Task: estimate the PBEsol+D3 result for RbSeO4F (space group P-1, No. 2).
Answer: electron band mass 2.95 m₀

Q: What does HSE06+D3 give for C24H15F6O8AsS8 (space group P-1)?
A: The theoretical density is 1.993 g/cc, the mean nearest-neighbor separation is 1.327 Å, the unit-cell edge length a is 7.191 Å, the length of lattice vector b is 10.43 Å, the c-axis length is 10.90 Å and the As-site bond length averaged over the 6 nearest neighbours is 1.743 Å.
Measurements on it find a = 7.225, b = 10.486, c = 10.834 Å (270 K, synchrotron X-ray diffraction, on the paper's own axes).

Task: estimate the DFT-r2SCAN result for MnPt7 (space group I4/mmm, No. 139).
Answer: electronic density of states near the Fermi level (within about 0.2 eV) 0.970 states/eV per atom, spin polarisation in the vicinity of the Fermi level 16.47 % and maximum site-projected spin moment 4.070 μB

Task: estimate the MACE-MPA-0 (machine-learned potential) result for CoZn2Ge (space group P63/mmc) (remark: without LO-TO splitting).
Answer: highest Γ-point phonon frequency 262 1/cm

Task: estimate the DFT-HSE06 result for MnFeCo3Ni2Pd (space group P-1, No. 2).
Answer: magnetic moment per atom 1.87 μ_B/atom

Task: estimate the SevenNet-l3i5 (machine-learned potential) result for Mg3LaPr2Ag3 (space group Amm2).
Answer: atomic volume 26.1 Å^3/atom

Task: estimate the DFT-PBEsol result for TiSiGe (space group Fdd2, No. 43) (+2% uniaxial strain along [100]) (remark: doubtful).
Answer: E_strain 3.927 meV/atom

Q: What does PET-OMAD-S (machine-learned potential) give for Au2AgCu2Zn2 (space group C2/m, No. 12)?
A: The bulk modulus K is 133 GPa.

Q: What does HSE06+D3(BJ) give for C12H8N2Te4 (space group P-1, No. 2)?
A: The formation energy is 0.27 eV atom⁻¹.

Task: estimate the DFT-PBEsol result for Ta3VMoC5 (space group Cm).
Answer: electronic density of states near the Fermi level (within about 0.2 eV) 0.408 states/eV per atom

Q: What does DFT-r2SCAN give for KNaNpCl6 (space group Cm, No. 8)?
A: The magnetic moment per atom is 0.33 μ_B/atom.

Task: estimate the DFT-r2SCAN result for ZnPb3S4 (space group R-3m, No. 166).
Answer: hole effective mass (harmonic mean over directions) 0.206 m₀

Q: What does DFT-r2SCAN give for TaFe4Au (space group F-43m, No. 216) (remark: doubtful)?
A: The formation energy is -0.02 eV atom⁻¹.

Q: What does DFT-r2SCAN give for ScLuO3 (space group R-3c, No. 167) (on the lattice of YLuO3)?
A: The hole effective mass (harmonic mean over directions) is 0.848 m₀.

Q: What does r2SCAN+SOC give for TiCoNi2 (space group P4/mmm, No. 123)?
A: The magnetic moment per atom is 0.20 μ_B/atom.

Q: What does B3LYP give for BaPb2 (space group Pnma, No. 62) (remark: doubtful)?
A: The calculated energy gap is 0.71 eV.

Task: estimate the EAM (force field) result for Ta (tantalum metal) (space group Im-3m, No. 229) (+1% biaxial strain in the (111) plane).
Answer: atomic volume 18.2 Å^3/atom
In the lab, unstrained Ta (Im-3m) shows a volume of 18.01 Å³/atom (diffraction).

Q: What does DFT-HSE06 give for LaAuO2 (space group Pnnm, No. 58) (+1.5% biaxial strain in the (010) plane)?
A: The electron band mass is 0.39 m₀.

Q: What does DFT-r2SCAN give for L12 VPd3 (-1% biaxial strain in the (001) plane) (remark: doubtful: the run may have ended in a false, metastable or unconverged electronic or spin state)?
A: The relative change in the (001) interplanar spacing is 1.394 %.

Task: estimate the r2SCAN0 result for Rb2HfCl4Br2 (space group C2/m) (on the lattice of Cs2HfCl4Br2).
Answer: calculated direct band gap 6.116 eV

Task: estimate the DFT-r2SCAN result for Pb2Hg2SSe3 (space group P3m1, No. 156).
Answer: atomic volume 33.2 Å^3/atom

Task: estimate the OFR2 result for Al2Ga2N3As (space group P3m1, No. 156) (-3.6% uniaxial strain along [0001]).
Answer: electronic density of states near the Fermi level (within about 0.2 eV) 0.083 states/eV per atom, E_strain 11.23 meV/atom and axial stress under uniaxial loading (tensile positive) -7.965 GPa

Q: What does DFT-PBEsol give for a two-dimensional (2D) nanosheet of Bi2O2ClBr (-2% biaxial strain in its plane)?
A: The lowest zone-centre optic mode frequency (negative when imaginary) is 73.37 1/cm.

Q: What does r2SCAN+D3(BJ) give for HfSnTe4 (space group P-3m1) (at 2 GPa)?
A: The unit-cell edge length a is 3.998 Å, the c-axis length is 25.80 Å, the theoretical density is 7.510 g/cc, the mean nearest-neighbor separation is 2.892 Å, the minimum first-shell coordination distance d_min of Sn is 2.909 Å and the maximum distance from Sn to its first-shell neighbors is 2.915 Å.

Q: What does DFT-PBEsol give for dolomite CaMgC2O6 (+1.6% uniaxial strain along [11-20])?
A: The calculated direct band gap is 5.485 eV.

Q: What does DFT-HSE06 give for V3GaO8 (space group Cm, No. 8) (spins ferromagnetic)?
A: The magnetic moment per atom is 0.17 μ_B/atom.

Task: estimate the DFT-HSE06 result for BaTiAs2 (space group P63/mmc, No. 194) (remark: doubtful: it includes the strain energy of another functional's geometry).
Answer: formation energy -1.06 eV atom⁻¹

Q: What does vdW-DF3-opt2 give for Pb2BO3Br (space group P321, No. 150)?
A: The atomic volume is 20.7 Å^3/atom.

Task: estimate the DFT-PBEsol result for MgCd2HgTe4 (space group P3m1, No. 156).
Answer: lowest zone-centre optic mode frequency (negative when imaginary) 18.38 1/cm

Q: What does DFT-r2SCAN give for GaBiSe2Te (space group P3m1, No. 156) (+0.8% biaxial strain in the (0001) plane)?
A: The electronic density of states near the Fermi level (within about 0.2 eV) is 0.054 states/eV per atom.

Task: estimate the DFT-PBEsol result for Pb2HfTiO6 (space group P4/mmm) (remark: doubtful).
Answer: electron band mass 0.73 m₀

Task: estimate the DFT-PBEsol result for Hf2Rh6C (space group Fm-3m, No. 225).
Answer: bulk modulus K 259 GPa